Computed values

| compound | symmetry | case | theory | remark | result | measured |
|---|---|---|---|---|---|---|
| N1 Zr1 | P6_3/mmc | - | LDA | doubtful | DOS within ~0.2 eV of E_F 0.299 states/eV per atom; ⟨v_F⟩ 5.879 10⁵ m/s | - |
| SbAl2PAs2 | I-4m2 | at 2 GPa | TPSS | - | DOS within ~0.2 eV of E_F 0.337 states/eV per atom | - |
| Se2 Ta1 Te2 W1 | P-6m2 | - | LDA | - | DOS within ~0.2 eV of E_F 0.533 states/eV per atom | - |
| ordered Ta0.375Nb0.625N | P3m1 | - | MACE-MPA-0 (machine-learned potential) | without LO-TO splitting | highest Γ-point phonon frequency 562 cm⁻¹ | - |
| CsCl-type PdMg | Pm-3m | - | r2SCAN | - | density 6.936 g/cc; average nearest-neighbour interatomic distance 2.729 Å; a 3.151 Å; average Mg-site bond length (8 nearest neighbors) 2.729 Å | a = 3.17 Å (B2) |
| Rb2Co3CrF12 | C2/m | - | PBE+U | - | ΔE_f -2.7 eV per atom | - |
| ordered W0.5Mo0.5 | R-3m | at a pressure of 9 GPa | SevenNet-l3i5 (machine-learned potential) | doubtful: it relaxed to a cell whose proportions differ from the given one's by over 8% | lowest Γ-point phonon frequency excluding acoustic modes (imaginary reported as negative) 53.91 cm⁻¹ | - |
| Na2SnWO6 | R-3 | +1.5% biaxial strain in the (0001) plane, other dimensions held | HSE06@PBE | - | theoretical direct gap E_g,dir 4.681 eV | - |
| TiCrP | P-62m | - | PBE | - | a 6.408 Å; cell length c 3.245 Å; density 5.648 g/cc; average nearest-neighbour interatomic distance 2.406 Å | a = 6.4, c = 3.29 Å (diffraction) |
| ordered In0.5Ga0.5N | P3m1 | at a pressure of 4 GPa | GFN1-xTB (tight binding) | without LO-TO splitting | highest Γ-point phonon frequency 496 cm⁻¹ | - |
| Ge2 Sn1 V1 | P-4m2 | - | PBEsol | - | atomic volume 25 Å³ per atom | - |
| La1 O3 Y1 | P3m1 | - | PBEsol | - | ΔE_f -3.6 eV per atom | - |